DFT results

With DFT-PBEsol, we obtain for ScInAlN₃ [P3m1] a calculated bandgap energy of 1.65 eV. Calculations on hexagonal lanthanum oxysulfide (under biaxial strain of +3% in the (0001) plane) with DFT-PBEsol (remark: without LO-TO splitting) yield a highest Γ-point phonon frequency of 421 cm^-1. Experimentally, BaSnO3 (Pm-3m) has a band gap of 3.1 eV (perovskite). Calculations on cubic barium stannate with GW (G₀W₀@PBE) yield a calculated bandgap energy of 2.15 eV. In the lab, CdS (F-43m) shows a volume of 24.81 Å³/atom (diffraction). Calculations on CdS [P63/mmc] with revPBE+D3(BJ) yield a volume per atom of 20.0 A^3/atom. With GFN1-xTB (tight binding), we obtain for tungsten [Im-3m] (under biaxial strain of -2% in the (111) plane) an E(ε) − E(0) of 25.76 meV/atom and a half-trace of the in-plane stress tensor (compression negative) of -12.65 GPa. Calculations on AlCoCu₂ [P4mm] with EAM (force field) (remark: doubtful: it relaxed to a cell whose proportions differ from the given one's by over 8%) yield a lowest optical-branch frequency at the BZ center (negative for an imaginary mode) of 159.1 cm^-1. Experimentally, HgS (F-43m) at ambient pressure has a volume of 25.05 Å³/atom (diffraction). With SevenNet-0 (machine-learned potential), we obtain for β-mercury sulfide [F-43m] (at a pressure of 3 GPa) a volume per atom of 25.6 A^3/atom. Calculations on wurtzite zinc sulfide with PW91 yield a lowest optical-branch frequency at the BZ center (negative for an imaginary mode) of 71.28 cm^-1.